Simulation summary

Measurements on MgCa3O4 (alloy, Fm-3m) find a static permittivity of 10 (film, 15 nm, capacitance-voltage). PBEsol gives MgCa3O4 (Cmmm, No. 65) (+1.6% uniaxial strain along [001], other dimensions held) a static dielectric constant κ of 20.8.
LDA gives KNaZn2Sb2 (P-3m1) a calculated Eg^dir of 0.724 eV.
In experiments on Pd (Fm-3m), a = 3.879 Å (fcc) and the density is 12 g/cm³ (near STP). r2SCAN gives Pd (Fm-3m) a lattice constant a of 3.908 angstrom, a crystal density of 11.84 g/cc, a ⟨dNN⟩ of 2.764 angstrom and a minimum Pd–neighbor distance d_min of 2.764 angstrom.
HSE06 predicts that Pb2Mg2SSe3 (P3m1, No. 156) (on the lattice of Mg2Cd2SSe3) has a calculated band gap of 1.69 eV.
r2SCAN predicts that SnCuLa3Se7 (P63, No. 173) (remark: without LO-TO splitting) has a highest phonon wavenumber at q = 0 (without LO–TO splitting) of 260 1/cm.
vdW-DF-C09 gives Mn2BaSb2 (I4/mmm, No. 139) (+1% uniaxial strain along [100]) (remark: not the ground state) a magnetic moment per atom of 1.43 Bohr magnetons per atom.
PBEsol predicts that Al2Cs2SeS3 (Pm, No. 6) has a bulk elastic modulus of 15 GPa.
r2SCAN predicts that Hg4Na4TeSe3 (Cm, No. 8) has an avg. NN distance (Se) of 2.514 angstrom and an avg. NN distance (Te) of 2.682 angstrom.
Experimentally, unstrained Ca2Ta2O7 (Fd-3m) has a volume of 12.67 Å³/atom (diffraction). r2SCAN gives Ca2Ta2O7 (Fd-3m) (-4.5% uniaxial strain along [111]) an atomic volume of 12.6 Å³/atom.
PBEsol predicts that WZnN2 (P63/mmc, No. 194) (-1.5% biaxial strain in the (10-10) plane) has an E_strained − E_unstrained of 8.983 meV/atom and an average in-plane stress (σxx + σyy)/2 (tensile > 0) of -9.101 GPa.
r2SCAN gives Pb2La2S3OCl2 (Pm, No. 6) a static dielectric constant κ of 11.3.
PBEsol predicts that Hf2PtH2 (I4/mmm) has a formation energy per atom of -0.73 eV/atom.
PBEsol gives Sn4CuPd2 (R-3m, No. 166) (+1.6% biaxial strain in the (10-10) plane) a calculated band gap of 0.00 eV.
MACE-MPA-0 (machine-learned potential) predicts that CdZnTe2 (Pmm2) has an atomic volume of 33.2 Å³/atom.
HSE06 predicts that Ba3Sr (I4/mmm) has an atomic volume of 65.7 Å³/atom.
PET-MAD-S 1.6 (machine-learned potential) predicts that ZnCuAg2 (P4mm, No. 99) has a bulk elastic modulus of 96 GPa.
PBEsol gives MgO2 (Pa-3) (-1.5% uniaxial strain along [001]) (remark: without LO-TO splitting) a highest phonon wavenumber at q = 0 (without LO–TO splitting) of 908 1/cm.
Measurements on LaMg (Pm-3m) find a volume of 31.29 Å³/atom (diffraction). LDA predicts that B2 LaMg (Pm-3m, No. 221) has an atomic volume of 28.7 Å³/atom.
PET-MAD-S 1.6 (machine-learned potential) predicts that Sn2CdPbTe4 (Pmmm, No. 47) has an atomic volume of 32.0 Å³/atom.
PBEsol predicts that InAl2AsP2 (P3m1) has a formation energy per atom of -0.40 eV/atom.
SCAN predicts that CdZnSe2 (P4/mmm, No. 123) (remark: doubtful: it includes the strain energy of another functional's geometry) has a formation energy per atom of -0.47 eV/atom.
r2SCAN gives Sc3HfZr2Ni6 (C2/m) a formation energy per atom of -0.42 eV/atom.
WC predicts that Sn2Al3CuCa3 (P-62m, No. 189) has an atomic volume of 22.2 Å³/atom.
PET-MAD-S 1.6+D3(BJ) (machine-learned potential) gives HfSe2 (Pnma, No. 62) (remark: without LO-TO splitting) a highest phonon wavenumber at q = 0 (without LO–TO splitting) of 232 1/cm.